CuAg$_5$ (Pmmm) | PBEsol | calculated band gap 0.00 eV
SnZr2Se3Te3 (Cm) | HSE06 | calculated band gap 0.00 eV
Ti$_2$GeN (R-3m) | r2SCAN+D3(BJ)-ATM | calculated band gap 0.00 eV
Al$_3$GaN$_4$ (Amm2), under biaxial strain of -1.5% in the (001) plane, other dimensions fixed | HSE06 | calculated band gap 4.38 eV [experiment: Al0.75Ga0.25N (alloy, wurtzite, P63mc): band gap 5.25 eV (film, 300 K, deep-UV photoluminescence)]
TaZrS$_4$ (Cm) | r2SCAN+D3(BJ) | calculated band gap 0.00 eV
V4InAlC2 (P-6m2) | HSE06 | calculated band gap 0.00 eV
chalcopyrite CuGaSe2 (I-42d), at 1 GPa | HSE06 | calculated band gap 1.41 eV [experiment: CuGaSe2 (chalcopyrite, I-42d) at ambient pressure: band gap 1.68 eV (300 K)]
PdZrTiHf (P4mm) | HSE06 | calculated band gap 0.00 eV
YBiO2I2 (P4mm) | GW (G0W0 from r2SCAN) | calculated band gap 3.20 eV
Ag$_2$SbAlSe$_4$ (I-4) | r2SCAN | calculated band gap 1.16 eV
Y2SbO2 (I4/mmm) | LDA+U | calculated band gap 0.00 eV
AgZnSn (F-43m) | r2SCAN | calculated band gap 0.00 eV